1. AlSeI in C2/m, Te_I, 1 out of 12: r²SCAN+D3(BJ)-ATM net μ_spin per cell 1 Bohr magnetons, largest atomic spin magnetic moment 0.403 Bohr magnetons
2. HgZn2Te3 in I-4m2: Stillinger-Weber (force field) average volume per atom 30 A^3/atom
3. Ti4SiN2 in Cmcm, neutral N_i, 42-atom simulation cell, with respect to the elemental phases: vdW-DF-cx (remark: doubtful: it includes the strain energy of another functional's geometry) defect formation energy -1.3 eV
4. (010)-oriented ScBi3S6 surface in P2_1/m, 7.7 Å thick: r2SCAN ionization potential 5.7 eV
5. Mo12PtGe3 in Pmmm, neutral V_Mo (site 3 of 5), 32-atom simulation cell, with respect to the elemental phases: optB88-vdW (remark: doubtful: it includes the strain energy of another functional's geometry) defect formation energy 2.1 eV
6. Sc3Co2Ga in P4/mmm: PBEsol mean density of states in a window of roughly ±0.4 eV centred on E_F 0.566 states/eV per atom, spin polarisation near the Fermi level 9.44 %, largest atomic spin magnetic moment 0.499 Bohr magnetons
7. Hg3AsS4Br in P6_3mc: PBEsol calculated max. energy gap near E_F 1.428 eV, calculated energy gap between occupied and unoccupied states 1.428 eV [measured: optical gap 2.43 eV (taken as an indirect gap, at room temperature, from a Tauc plot of absorption, on a single crystal)]
8. (010)-oriented Ca3Pd4Sn2 surface in C2/m, 4.5 Å thick: HISS (remark: doubtful: it includes the strain energy of another functional's geometry) surface energy γ 0.9 J/m2
9. (100)-oriented Sr2Fe2OSe2F2 surface in I4/mmm, 8.0 Å thick: HSE06 (remark: doubtful: the run may have ended in a false, metastable or unconverged electronic or spin state) calculated energy band gap 0.0 eV
10. Heusler TiCo2Al: SevenNet-l3i5 (machine-learned potential) average volume per atom 12 A^3/atom
11. Cu8In3Sn in Cm, neutral N interstitial, 36-atom cell, from the pure elements: r2SCAN defect formation energy 2.4 eV
12. GaAl4PAs4 in Imm2, (100) surface, 4.0 Å film: PET-MAD-S 1.6 (machine-learned potential) surface energy γ 0.7 J/m2